Simulation summary

Task: estimate the r2SCAN+rVV10 result for hexagonal SnCdSe2 [P63mc] (remark: without LO-TO splitting).
Answer: highest zone-center phonon 218 cm⁻¹

Task: estimate the LDA result for tetragonal sodium metagallate (NaGaO2) [I-42d] (-3% biaxial strain in the (100) plane).
Answer: calculated band gap 2.88 eV

Task: estimate the r2SCAN result for rhombohedral PbB2SnO6 [R-3] (remark: without LO-TO splitting).
Answer: highest zone-center phonon 1233 cm⁻¹

Q: What does r2SCAN give for tetragonal Zr2Si3C4Ge [I-4m2]?
A: The formation energy is 0.03 eV per atom.

Q: What does PBEsol give for tetragonal NaLiTeO4 [I-4] (remark: without LO-TO splitting)?
A: The highest zone-center phonon is 769 cm⁻¹.

Task: estimate the HSE06+D3 result for trigonal arsenic(III) selenide (As2Se3) [P-3m1].
Answer: calculated smallest direct gap 1.026 eV
When As2Se3 (phase not stated) is measured, the smallest direct gap is 2.0 eV (single crystal, 300 K, optical absorption).

Q: What does r2SCAN give for monoclinic Li2Ga2SSe3 [C2]?
A: The lowest optical phonon at the zone centre (negative if imaginary) is 82.13 cm⁻¹, the mean electronic relative permittivity is 5.154 and the long-wavelength refractive index (mean over directions) is 2.270.

Q: What does HSE06 give for orthorhombic KRb3Cl4F4 [Amm2] (+5.4% shear strain between [001] and [100])?
A: The calculated smallest direct gap is 4.784 eV, the energy relative to the unstrained cell is 0.648 meV/atom and the shear stress is 0.155 GPa.

Q: What does MACE-MPA-0 (machine-learned potential) give for rhombohedral RbLaIn2Br6 [R3]?
A: The formation energy is -1.59 eV per atom.

Task: estimate the PBEsol result for rhombohedral La2ZnPtO6 [R-3].
Answer: lowest optical phonon at the zone centre (negative if imaginary) 40.87 cm⁻¹, mean electronic relative permittivity 6.495, long-wavelength refractive index (mean over directions) 2.549 and birefringence (extraordinary less ordinary index) -0.088

Q: What does SCAN+rVV10 give for trigonal TaWMo2S8 [P3m1]?
A: The formation energy is -1.02 eV per atom.

Task: estimate the r2SCAN result for CaCu5Si [P4/mmm].
Answer: density of states within about 0.2 eV of the Fermi level 0.248 states/eV per atom

Q: What does r2SCAN give for orthorhombic LaNiO3 [Imma]?
A: The volume is 11.1 Å³ per atom.
Experimentally, LaNiO3 (R-3c) has a volume of 11.25 Å³/atom (diffraction).

Task: estimate the PBEsol result for hexagonal Ca3Sr3As4P2 [P-62m] (on the lattice of Ba3Sr3As4P2) (remark: doubtful).
Answer: density of states within about 0.4 eV of the Fermi level 0.146 states/eV per atom

Task: estimate the revTPSS result for NaAgCdPbO4 [I-4].
Answer: calculated band gap 0.00 eV

Q: What does r2SCAN give for tetragonal potassium bisulfide (KHS) [I4/m]?
A: The volume is 20.5 Å³ per atom.